DFT results

At the PET-OMat-S (machine-learned potential) level, Ag2LiPS4 (space group I-42m) shows a C44 of 21.44 GPa, a Voigt-Reuss-Hill Poisson ratio ν_VRH of 0.350, a polycrystalline longitudinal sound velocity of 4.125 km s⁻¹, an isotropic aggregate VS of 1.982 km s⁻¹ and an elastic Debye temperature θD of 238.1 K.
At the GGA-PBEsol level, strontium stannate (space group Imma) ((100) in-plane biaxial strain of -1%) shows an average electron effective mass of 0.35 m_e.
In the lab, BiFeO3 (rhombohedrally distorted perovskite, R3c) shows an ordered moment of 4.11 μB (single crystal, for Fe). According to r2SCAN meta-GGA, cubic perovskite BiFeO3 (remark: not the ground state) has a highest spin magnetic moment among all atomic sites of 3.887 μ_B.
According to LAK, Sr2LuRuO6 (space group P4/mmm) (remark: not the ground state) has a calculated band gap of 0.00 eV.
At the mBJ level, GaInO6Sc2 (space group R3) (uniaxial strain ε = +0.75% along [11-20]) shows an average electron effective mass of 0.54 m_e.
At the TM level, Ag2AlNb3Ru6 (space group Immm) (remark: doubtful: it includes the strain energy of another functional's geometry) shows a formation energy of -0.11 eV atom⁻¹.
At the GGA-PBEsol level, La4NiAg2Ga (space group R-3m) (on the lattice of La4AuAg2Ga) shows a density of states within about 0.2 eV of the Fermi energy of 0.851 states/eV per atom.
At the GGA-PBEsol level, Au2BiCu (space group Fm-3m) shows a formation energy of 0.20 eV atom⁻¹.
According to HSE06 hybrid DFT, Ag4AuIn (space group Cmmm) has a calculated band gap of 0.00 eV.
At the GGA-PBEsol level, AgAl6CoRu2 (space group Amm2) shows a density of states within about 0.2 eV of the Fermi energy of 0.366 states/eV per atom.
At the PET-OMat-S (machine-learned potential) level, KP2TlZn2 (space group P-3m1) (remark: without LO-TO splitting) shows a highest phonon wavenumber at q = 0 (without LO–TO splitting) of 313 cm-1.
According to r2SCAN meta-GGA, Co3SiZn2 (space group P-3m1) has a cell volume per atom of 11.0 Å^3/atom.
At the rVV10 level, C10H16N2S2 (space group P-1) (at 1 GPa) shows a cell volume per atom of 9.2 Å^3/atom.
According to SevenNet-l3i5 (machine-learned potential), Al3GeSc2Si (space group P-1) (P-1 ordering, 100% unlike pairs) has an isotropic aggregate VS of 3.145 km s⁻¹ and an elastic Debye temperature θD of 403.1 K.
Experimentally, unstrained Ba2S3Zn (Pnma) has a volume of 26.74 Å³/atom (diffraction). According to GGA-PBEsol, Ba2S3Zn (space group Pnma) ((001) in-plane biaxial strain of -0.8%) has a cell volume per atom of 25.4 Å^3/atom.
At the optPBE-vdW level, GeSiTi3 (space group Cmcm) shows a density of states within about 0.2 eV of the Fermi energy of 0.866 states/eV per atom.